Computed values

compound; space group; system; observed; theory; remark; result
Hf2ZrC3; P-3m1; (10-10) facet, 5.7 Å slab; -; PET-OMAD-S (machine-learned potential); -; surface energy 3.8 J/m²
CuPt-ordered InAlP2; R3m; (11-20) facet, 4.0 Å slab; -; GGA-PBEsol; -; "mean distance to the nearest neighbour 2.353 Å; distance between the film's outermost nuclei 2.634 Å; shortest distance between two atoms 2.300 Å"
cubic SrF2; Fm-3m; (110) surface, 10.2 Å film; SrF2 (fluorite, Fm-3m): surface energy = 0.26 J/m² (controlled cleavage); PW91; doubtful: it includes the strain energy of another functional's geometry; surface energy 0.5 J/m²
PdSeS; Pca2_1; neutral Pd vacancy, 24-site supercell, all Δμ = 0 relative to the elemental phases; -; SCAN; doubtful: it includes the strain energy of another functional's geometry; defect formation energy 1.6 eV
BaSnF4; P4/nmm; sheet, 1 layer; -; PBE+D3(BJ); -; calculated smallest direct gap 4.470 eV
brucite MgH2O2; -; sheet, 3L; -; PBE0@PBE; -; electron affinity 0.5 eV
Ga2CO; P3m1; (11-20) surface, 6.7 Å film; -; r²SCAN; -; electron affinity 5.2 eV
In2AlPAs2; Imm2; (010) surface, 6.2 Å film; -; GGA-PBEsol; -; surface energy 0.7 J/m²
orthorhombic dimolybdenum carbide; -; (010) facet, 12.1 Å slab; -; LDA; -; density of states within about 0.2 eV of the Fermi level 0.626 states/eV per atom
tetragonal BaFe2As2; I4/mmm; (101) surface, 7.5 Å film; BaFe2As2 (122-type iron arsenide, I4/mmm): work function = 1.8 eV ((001) face, photoemission spectroscopy); GGA-PBE; doubtful; work function 3.1 eV
Cs2PtH6; Fm-3m; (110) facet, 12.5 Å slab; -; HSE06@PBE; -; ionization potential 5.9 eV
B2 LuAu; Pm-3m; (110) facet, 9.8 Å slab; -; GGA-PBEsol; -; work function 3.6 eV
YBiGa2O6; R3; -; -; GGA-PBE; -; "lattice constant a 5.520 Å; lattice constant c 13.79 Å"
pyrite-type palladium diselenide; -; (010) facet, 6.3 Å slab; PdSe2 (puckered pentagonal layered, Pbca): work function = 4.88 eV (film, 20 layers, Kelvin probe force microscopy); LDA; -; work function 5.4 eV
SnSiO4; Cmmm; -; -; PET-OMAD-S (machine-learned potential); -; volume 10 Å³ per atom
YCBr; -; N substituting for C in a sheet, with 12.5% nitrogen; -; GGA-PBE; -; density of states within about 0.4 eV of the Fermi level 0.234 states/eV per atom
PtAu; P4/mmm; neutral Au vacancy, in the platinum-rich limit, using a cell of 32 atoms; -; r²SCAN; -; defect formation energy 1.1 eV
PdPtSbI; P3m1; (11-20) facet, 6.3 Å slab; -; GGA-PBEsol; doubtful: it includes the strain energy of another functional's geometry; surface energy 0.5 J/m²
Pt3Li3ZnSn; Pmm2; -; -; r²SCAN; -; calculated band gap 0.0 eV
cobalt arsenide; Pnma; (010) facet, 5.2 Å slab; -; GGA-PBE; -; surface energy 1.3 J/m²
δ′-NbN; P63/mmc; (11-20) surface, 7.4 Å film; -; GGA-PBEsol; -; density of states within about 0.2 eV of the Fermi level 0.520 states/eV per atom
MnTe; P-3m1; Fe substituting for Mn, 1 in 18; -; GGA-PBEsol; -; "lattice constant a 3.982 Å; lattice constant c 6.179 Å; mean distance from the doped site to its 8 nearest neighbours 2.816 Å; change in volume per atom -1.194 %"
B2NP; R3m; neutral N vacancy, 28-atom cell, from the pure elements; -; LDA; doubtful: it includes the strain energy of another functional's geometry; defect formation energy 3.1 eV
SnGeSi4N8; Pm; neutral Si vacancy (site 1 of 4), periodic cell with 28 atoms; -; GGA-PBEsol; -; "mean outward shift of the defect site's first shell of neighbours 0.239 Å; largest shift of a host atom 0.646 Å"